DFT results

| Formula | Space group | System | Functional | Isotropic aggregate V_P [km/s] | Shear sound speed (polycrystalline) [km/s] | Elastic Debye temperature θ_D [K] | experiment |
|---|---|---|---|---|---|---|---|
| CsCl-type HgLu | No. 221 | - | PET-OMAD-S (machine-learned potential) | 2.901 | 1.454 | 170.4 | - |
| rocksalt lanthanum monosulphide | - | - | MACE-MPA-0 (machine-learned potential) | 4.890 | 2.652 | 299.8 | Debye temperature = 276 K (calorimetric, low-temperature specific heat) |
| InAlP2 | P-4m2 | -0.8% uniaxial strain along [110] | PBEsol | 5.859 | 3.199 | 375.1 | - |
| cubic cadmium aluminum oxide (CdAl2O4) | No. 227 | lattice parameters set to ZnAl2O4 values | PET-OMat-S (machine-learned potential) | 7.886 | 3.194 | 503.8 | - |
| rock-salt SnTe | Fm-3m | - | PBEsol | 3.683 | 2.177 | 228.7 | longitudinal speed of sound = 3250 m/s (ultrasonic pulse echo), transverse speed of sound = 1750 m/s (ultrasonic pulse echo), Debye temperature = 150 K (rock salt, 300 K) |
| L12 NbZn3 | - | - | PET-OMAD-S (machine-learned potential) | 5.268 | 2.935 | 398.3 | - |
| W3Ni | Pm-3m | - | PET-OMat-S (machine-learned potential) | 4.638 | 1.923 | 263.4 | - |
| tetragonal Mo2O8PbSr | No. 82 | - | PBEsol | 4.400 | 2.259 | 308.5 | - |
| cubic Hg3Zr | No. 221 | - | PET-OMAD-S (machine-learned potential) | 3.200 | 1.474 | 180.1 | - |
| CuAu-ordered AlAs2Ga | No. 115 | uniaxial strain ε = +0.8% along [001] | PBEsol | 5.275 | 3.030 | 353.1 | - |
| galena (lead monosulfide) | No. 225 | at 1 GPa | LDA | 3.805 | 2.100 | 239.9 | PbS (Fm-3m) at ambient pressure: longitudinal speed of sound = 3.65 km/s (from the elastic moduli and density), Debye temperature = 227 K (200 K, calorimetric); PbS (NaCl type, Fm-3m) at ambient pressure: transverse speed of sound = 1910 m/s |
| wurtzite AlN | P63mc | +2.4% uniaxial strain along [1-100] | PBEsol | 10.41 | 6.054 | 910.3 | unstrained AlN (P63mc): transverse speed of sound = 6280 m/s, or 6.28 km/s (ceramic); unstrained AlN (wurtzite, P63mc): longitudinal speed of sound = 10127 m/s, Debye temperature = 1150 K |
| cubic zinc monoxide (ZnO) | No. 216 | uniaxial strain ε = -3% along [111] | PBEsol | 5.916 | 2.546 | 377.9 | unstrained ZnO (P63mc): longitudinal speed of sound = 6350 m/s, transverse speed of sound = 2945 m/s (single crystal, thickness shear mode), Debye temperature = 416 K |
| cubic In4PSb3 | No. 215 | - | PET-OMAD-S (machine-learned potential) | 3.642 | 1.885 | 197.8 | - |
| AlBN2 | R3m | -2% biaxial strain in the (11-20) plane | PBEsol | 11.66 | 6.405 | 1063 | - |
| cubic Mo2RuW | No. 225 | - | PET-OMAD-S (machine-learned potential) | 5.420 | 2.475 | 336.4 | - |